Formula, Space group, System, Theory, Result, observed
monoclinic Sr5Ca2(001), C2/c, 10.6 Å film, r2SCAN, surface energy 0.49 J m-2, -
orthorhombic In2Al3As4Sb, Imm2, -, HSE06, calculated band gap Eg 1.48 eV, -
monoclinic Li2In2STe3, C2, "point defect Bi_Te (site 1 of 2), 1 in 12", r2SCAN+D3(BJ)-ATM, net spin magnetization integrated over the cell 1 μ_B; largest atomic spin magnetic moment 0.390 μ_B, -
anti-CdI2-type ditantalum carbide, -, -, PBEsol, V/N 13.6 Å³ per atom, "volume 13.77 Å³/atom (293 K, diffraction)"